DFT results

According to DFT (PBEsol), a sheet of CdGeSe3 has a theoretical band gap of 0.00 eV. At the SevenNet-l3i5 (machine-learned potential) level, Sn₂Mg₃O₅ [I4/mmm] (remark: doubtful: it relaxed to a cell whose proportions differ from the given one's by over 8%) shows an elastic constant C44 of 0.64 GPa and a Poisson's ratio (Hill average) of 0.289. At the DFT-LDA level, CsK2 [P63/mmc] (-3% biaxial strain in the (0001) plane) shows a density of states within about 0.4 eV of the Fermi level of 0.816 states/eV per atom and a mean in-plane stress, positive in tension of -0.266 GPa. At the DFT (PBE) level, CuRhO2 [R-3m] (at 6 GPa) (remark: doubtful) shows a lattice constant c of 18.08 Å. Measurements on CuRhO2 (R-3m) at ambient pressure find a = 3.082, c = 17.094 Å (powder X-ray diffraction at room temperature). According to HSE06 hybrid DFT, ZnMn [Pm3̄m] has a magnetic moment of 1.95 μB/atom. At the r2SCAN meta-GGA level, Hf₂Ni [Fm3̄m] shows a density of states within about 0.2 eV of the Fermi level of 1.443 states/eV per atom and a mean Fermi velocity of 2.486 10⁵ m/s. According to LAK, ordered In₀.₆Ga₀.₂Al₀.₂P [Imm2] (+1.8% shear strain between [100] and [010]) has an electron effective mass of 0.19 m_e. According to HSE06@PBE, a freestanding sheet of In₆TeS₅ (-1.5% uniaxial strain along a shortest lattice vector) (remark: doubtful) has an electron affinity of 4.02 eV. At the DFT-LDA level, NiPtSi [F4̄3m] (at 2.5 GPa) shows a lowest optical phonon at the zone centre (negative if imaginary) of 205.8 cm⁻¹. At the PET-OMat-S (machine-learned potential) level, VTiSi₄ [Amm2] (+1.5% uniaxial strain along [001]) shows an energy relative to the unstrained cell of 1.611 meV/atom and a uniaxial stress, positive in tension of 2.449 GPa. At the DFT-LDA level, CoV2O6 [C2/m] shows a largest spin moment on one atom of 2.357 μB. In experiments on it, the ordered moment is 4.77 μB (for Co, 4 K, neutron powder diffraction). According to DFT (PBEsol), ordered In₀.₅GaAl₀.₅O₃ [Cm] has a lattice constant a of 12.42 Å, a lattice constant b of 3.095 Å, a lattice constant c of 5.919 Å, a density of 5.658 g/cm³, a mean distance to the nearest neighbour of 1.880 Å and a β of the conventional cell of 103.3 °. According to PET-OMat-S (machine-learned potential), Ru₇Nb₅AlTi [Amm2] (remark: without LO-TO splitting) has a highest zone-center phonon of 322 cm-1. According to DFT (PBEsol), CoFe [Cm] (+0.8% uniaxial strain along [100]) has a volume of 10.9 Å³/atom. Measurements on unstrained CoFe (Pm-3m) find a volume of 11.66 Å³/atom (diffraction). At the DFT (PBEsol) level, Mg₂AsI [R3m] (remark: doubtful) shows a lattice constant c of 22.15 Å. At the DFT (PBE) level, PbSi2N4 [Cc] (on the lattice of GeSi2N4) shows a theoretical smallest direct gap of 1.728 eV.